First-principles data

compound & space group & case & method & remark & result & measured \\
\hline
MoTa$_{5}$W$_{4}$ & P4/mmm, #123 & - & HSE06 & - & bulk modulus 259 GPa & - \\
C3H9ClSi & P21/m & at 4 GPa & rVV10 & - & volume 9 Å³/atom & C3H9ClSi (P21/m) at ambient pressure: volume = 11.72 Å³/atom (157 K, diffraction) \\
C$_{5}$H$_{12}$O$_{4}$ & I$\bar{4}$, #82 & - & SCAN & - & mean electron effective mass 0.82 m_e & - \\
AlCl6Fr2K & Fm-3m, no. 225 & - & AK13 & - & mean electronic relative permittivity 2.336; reflectance at 589 nm 4.966 %; refractive index at 589 nm 1.573; extinction coefficient at 589 nm 0.000; refractive index at 193 nm 1.743; extinction coefficient at 193 nm 0.000 & - \\
MgO$_{4}$Zn$_{3}$ & Pm, #6 & -0.75% axial strain in the [001] direction & PET-OMat-S (machine-learned potential) & - & energy relative to the unstrained cell 0.259 meV/atom; uniaxial stress, positive in tension -0.896 GPa & - \\
PbSiO3 & Pm-3m & - & PBEsol & - & calculated band gap 1.6 eV & - \\
NNa$_{3}$O$_{3}$Se & R3c, #161 & - & vdW-DF-cx & - & mean electron effective mass 0.45 m_e & - \\
cubic perovskite rubidium calcium hydride & - & - & HSE06 & - & calculated smallest direct gap 4.479 eV; hole mass (harmonic mean over directions) 1.713 m_e & - \\
Al$_{3}$AsInPSb$_{2}$ & I2$_{1}$2$_{1}$2$_{1}$, #24 & - & r²SCAN & - & density 4.229 g/cm³; mean distance to the nearest neighbour 2.538 Å; lattice constant a 5.981 Å; lattice constant b 5.981 Å; lattice constant c 23.93 Å; mean distance from the Al site to its 4 nearest neighbours 2.587 Å & - \\
CdMg$_{2}$Ti & P4/mmm, #123 & - & MACE-MPA-0 (machine-learned potential) & without LO-TO splitting & highest zone-center phonon frequency 260 cm-1 & - \\
WC-type molybdenum monocarbide & - & - & PBEsol & - & volume 10 Å³/atom & - \\
CsCl-type AlIr & - & at 4 GPa & r²SCAN & - & density of states within about 0.2 eV of the Fermi level 0.241 states/eV per atom; mean Fermi velocity 4.809 10⁵ m/s & - \\